Simulation summary

| formula | space group | case | theory | remark | highest optical phonon frequency at Γ [cm⁻¹] | expt. |
|---|---|---|---|---|---|---|
| Al1 Co2 Ni1 | No. 123 | under 6 GPa pressure | BEEF-vdW | without LO-TO splitting | 360 | - |
| LiBSe2 | I-42d | - | BLYP | without LO-TO splitting | 550 | - |
| indium(II) oxide | No. 139 | - | r²SCAN | without LO-TO splitting | 527 | - |
| NbPt | Pmma | +0.8% uniaxial strain along [001] | SG4 | without LO-TO splitting | 215 | - |
| NaH2N | P-421m | -1% biaxial strain in the (001) plane | PBEsol+D3(BJ) | without LO-TO splitting | 3195 | unstrained NaH2N (Fddd): highest zone-centre phonon = 3258 cm⁻¹ (powder, 295 K, Raman spectroscopy) |
| wolframite-type scandium orthotantalate | - | -0.75% isotropic strain within the (010) plane | HSE12s | without LO-TO splitting | 867 | - |
| Co2 Ga1 Hf1 | No. 123 | (001) plane strained biaxially by +3%, remaining dimensions unchanged | r²SCAN | without LO-TO splitting | 206 | - |
| Pb4F4I3Br | I4mm | - | r²SCAN+rVV10 | without LO-TO splitting | 274 | - |
| zinc-blende ZnSe | F-43m | at 0.5 GPa | Stillinger-Weber (force field) | without LO-TO splitting | 340 | ZnSe (zinc blende, F-43m) at ambient pressure: highest zone-centre phonon = 205 cm⁻¹ (powder, 300 K, Raman scattering) |
| Al1 In5 Ni2 Ru4 | No. 139 | - | MACE-MPA-0 (machine-learned potential) | without LO-TO splitting | 224 | - |
| ordered Si0.5Ge0.5O2 | No. 13 | - | GGA-PBEsol | without LO-TO splitting | 845 | - |
| lanthanum copper oxysulfide | No. 129 | - | GGA-PBEsol | without LO-TO splitting | 464 | - |